- CsLiH4SO5 in Cm, +3% biaxial strain in the (001) plane: PBE atomic volume 13.7 Å³ per atom [measured: unstrained CsLiH4SO5 (Cm): volume = 12.84 Å³/atom (diffraction)]
- NbVO5 in Cm, -3.6% equibiaxial strain in (001): PBE calculated band gap 1.75 eV
- HfTiSiGe in Pm, (001) plane strained biaxially by -3%, remaining dimensions unchanged: PBEsol (remark: doubtful) energy relative to the unstrained structure 34.54 meV/atom
- Ga3AlO6 in Cm, -0.8% equibiaxial strain in (001): PBEsol atomic volume 10.2 Å³ per atom
- B4NPSb2 in R3m: PBEsol density 5.122 g/cm³, mean NN distance 1.926 Å, unit-cell parameter a 3.373 Å, c 32.75 Å, avg. 1NN shell distance (B site) 2.039 Å
- InAu3O2 in Pmma: PBEsol (remark: doubtful: it includes the strain energy of another functional's geometry) formation enthalpy -0.06 eV atom⁻¹
- Cr3Fe3GaBi in Pm, uniaxial strain ∥ [100]: -3%: PBEsol (remark: doubtful) density of states within about 0.2 eV of the Fermi energy 0.923 states/eV per atom, spin polarization ratio near the Fermi energy -15.72 %, largest single-site spin moment (m_max) 2.266 μB, energy relative to the unstrained structure 1.948 meV/atom, uniaxial normal stress (compression negative) -1.055 GPa
- NbWV2O8 in Cmm2, in the ferromagnetic phase: r2SCAN calculated band gap 0.00 eV
- Ga2Al2N3P in Cm, uniaxial strain ∥ [010]: +1.2%: revPBE density of states within about 0.2 eV of the Fermi energy 0.014 states/eV per atom
- W2Ti2Si3Ge in Pmm2, +2% equibiaxial strain in (010): PBEsol calculated band gap 0.00 eV
- GaAlP2 in Cm, on the lattice of InAlP2: PBEsol conduction-band effective mass 0.12 m_e
- Sn2GeSiO8 in P2/m, +2.25% equibiaxial strain in (001): rigid-ion Morse (force field) atomic volume 10.6 Å³ per atom
- Ga2AlAs3 in P3m1: GFN1-xTB (tight binding) (remark: without LO-TO splitting) highest phonon wavenumber at q = 0 (without LO–TO splitting) 328 cm-1
- FeCuPdNi in Pmm2: EAM (force field) bulk modulus B 141 GPa
- CuGaSiO4 in Cc, -0.5% biaxial strain in the (001) plane: r2SCAN+D4 conduction-band effective mass 1.04 m_e
- CuGaSSe, sheet: PBE (remark: doubtful) WF 5.26 eV